orthorhombic MnAl<sub>6</sub>, -2.4% strain along [010], no Poisson relaxation by PBEsol -> density of electronic states g(E) within roughly 0.4 eV on either side of the Fermi level 0.319 states/eV per atom, strain energy per atom 5.969 meV/atom, longitudinal stress in uniaxial tension (+) or compression (−) -5.484 GPa
Pu<sub>2</sub>Pt<sub>2</sub>Ge [P4/mbm, tetragonal] by PET-OMat-S (machine-learned potential) (remark: not the ground state) -> bulk modulus 102 GPa
TaWIrPt<sub>5</sub> [Amm2, orthorhombic] by HSE06 -> softest optical mode frequency at q = 0 (negative if unstable) 73.91 1/cm
La3ScSb5 [P63/mcm] by PET-OMat-S (machine-learned potential) -> volume per atom 28.6 Å3/atom
Ga6Al2Se5S3 [P3m1], -1.5% biaxial strain in the (0001) plane by HSE06+D3 -> lattice parameter a 3.632 angstrom, length of lattice vector c 32.74 angstrom, density ρ 4.278 g/cm3, mean nearest-neighbour (NN) spacing 2.389 angstrom, shortest Ga–X distance (X in the first shell) 2.347 angstrom, longest Ga–neighbour distance in the first coordination sphere 2.504 angstrom
K<sub>2</sub>BaIrO<sub>5</sub> [Immm, orthorhombic], external pressure of 8 GPa by SCAN -> calculated electronic band gap 0.00 eV
C<sub>13</sub>H<sub>6</sub>Cl<sub>2</sub>N<sub>3</sub>O<sub>2</sub> [P2<sub>1</sub>/c, monoclinic], -3% equibiaxial strain in (001) by r²SCAN+rVV10 -> volume per atom 11.2 Å3/atom [experiment: unstrained C13H6Cl2N3O2 (P21/c): volume = 12.42 Å³/atom (293 K, diffraction)]
V<sub>7</sub>Ru [I4/mmm, tetragonal], -1.5% [001] uniaxial strain by PBEsol+DMFT -> largest screened d-shell local moment in the paramagnetic phase 0.321 μ_B, maximum short-time (τ = 0) d-shell moment 1.908 μ_B, quasiparticle mass enhancement factor m*/m<sub>b</sub> 1.276
TiIrRhAl [I-4m2] by r²SCAN+SOC (remark: doubtful: it includes the strain energy of another functional's geometry) -> E<sub>form</sub> -1.08 eV atom⁻¹
KNaUCl6 [Cm] by PBEsol -> density ρ 3.163 g/cm3, mean nearest-neighbour (NN) spacing 2.667 angstrom, lattice parameter a 12.49 angstrom, lattice constant b 7.306 angstrom, length of lattice vector c 7.080 angstrom, lattice parameter β (conventional cell) 123.6 deg
AgAlGeS<sub>4</sub> [P1, triclinic] by mBJ -> electron band mass 1.99 m0
C6H4BrNO [P21], at 2 GPa by r²SCAN+D3(BJ) (remark: doubtful: this method may have relaxed the cell to another structure than the given one) -> lattice parameter a 6.676 angstrom, length of lattice vector c 11.35 angstrom [experiment: C6H4BrNO (P21): a = 6.436, b = 3.837, c = 12.878 Å (single crystal, 100 K, single-crystal diffraction, on the paper's own axes)]
RbIrBiO<sub>6</sub> [P312, trigonal] by MACE-MPA-0 (machine-learned potential) -> bulk modulus 28 GPa
Fe3Al4 [I4/mmm] by SevenNet-l3i5 (machine-learned potential) -> volume per atom 12.6 Å3/atom
SrAg2Te2 [P-3m1] by r²SCAN -> E<sub>form</sub> -0.87 eV atom⁻¹
AlBN<sub>2</sub> [P-4m2, tetragonal], +1.5% equibiaxial strain in (110) by PBEsol (remark: without LO-TO splitting) -> highest Γ-point phonon frequency 1050 1/cm
CoIr<sub>2</sub>In<sub>3</sub> [P-3m1, trigonal], in the CoNi<sub>2</sub>In<sub>3</sub> lattice by r²SCAN (remark: doubtful) -> orbital magnetic moment of the most magnetic element 0.036 μ_B
Pd<sub>2</sub>Ga [I4/mcm, tetragonal] by PET-MAD-S 1.6 (machine-learned potential) -> second-order elastic constant C<sub>44</sub> 31.07 GPa, ν<sub>VRH</sub> 0.383, polycrystalline longitudinal sound velocity 4.192 km/s, polycrystalline shear wave velocity 1.823 km/s, Debye characteristic temperature from elastic data 248.8 K
manganese selenate [Cmcm, orthorhombic], -0.75% equibiaxial strain in (001) by r²SCAN -> lattice parameter a 5.532 angstrom, lattice constant b 8.289 angstrom, length of lattice vector c 6.832 angstrom, density ρ 4.196 g/cm3, mean nearest-neighbour (NN) spacing 1.726 angstrom, shortest O–X distance (X in the first shell) 1.638 angstrom [experiment: unstrained MnSeO4 (α, NiSO4 type, Cmcm): density = 4.311 g/cm³ (X-ray density)]
NbZn<sub>2</sub>Al [P4/mmm, tetragonal] by MS-B86bl -> volume per atom 15.1 Å3/atom
RbVS2O8 [C2/m], on the lattice of KVS2O8 by r²SCAN -> mean nearest-neighbour (NN) spacing 1.625 angstrom, average Rb-site bond length (10 nearest neighbors) 2.966 angstrom
Cu3S2Se [R3m] by PBEsol -> bulk modulus 90 GPa
AgKIn<sub>2</sub>O<sub>2</sub> [Cm, monoclinic] by HSE06 -> calculated electronic band gap 0.00 eV
Ta<sub>2</sub>PtAl<sub>3</sub> [R-3m, rhombohedral] by MACE-MPA-0 (machine-learned potential) -> softest optical mode frequency at q = 0 (negative if unstable) 58.43 1/cm
ZnAl2Se4 [R-3m] by LDA -> calculated electronic band gap 0.92 eV [experiment: ZnAl2Se4 (I-4): band gap = 3.52 eV (13 K, optical energy gap)]
Ag12AuIn3 [P4/mmm] by SevenNet-l3i5 (machine-learned potential) -> second-order elastic constant C<sub>44</sub> 10.43 GPa, ν<sub>VRH</sub> 0.438, polycrystalline longitudinal sound velocity 3.103 km/s, polycrystalline shear wave velocity 1.030 km/s, Debye characteristic temperature from elastic data 131.1 K
RhSeBr [P3m1] by BEEF-vdW -> softest optical mode frequency at q = 0 (negative if unstable) 117.4 1/cm
Ag2CdGeS2Se2 [Fmm2] by HSE06 -> volume per atom 24.9 Å3/atom
YScInN<sub>3</sub> [Imm2, orthorhombic], +1.5% [001] uniaxial strain by MS2 -> electron band mass 0.40 m0
PtSi<sub>4</sub> [Ccce, orthorhombic], external pressure of 7.5 GPa by HSE06 -> density of electronic states g(E) within roughly 0.2 eV on either side of the Fermi level 0.058 states/eV per atom
GaAl<sub>2</sub>As<sub>3</sub> [P3m1, trigonal] by r²SCAN -> calculated electronic band gap 1.63 eV
Hf<sub>2</sub>Ni<sub>3</sub>Si<sub>4</sub> [P-3m1, trigonal] by r²SCAN -> density of electronic states g(E) within roughly 0.2 eV on either side of the Fermi level 0.319 states/eV per atom